Simulation summary

Crystal, Symmetry, System, Theory, Result, expt.
cesium monosilicide(001), Cmcm, 9.7 Å thick film, SCAN, D(E) averaged from about 0.2 eV below to about 0.2 eV above E_F 0.673 states/eV per atom, -
Cd2STe, P-4m2, -, DFT-PBEsol, B_0 50 GPa, -
bismuth selenide iodide, Pnma, -, DFT-PBE, mean atomic volume 37.7 Å³ per atom, "volume 32.34 Å³/atom (293 K, diffraction)"
intermetallic BaSn5, -, "(11-20) slab, roughly 8 angstroms thick", DFT (LDA), work function φ 3.92 eV, -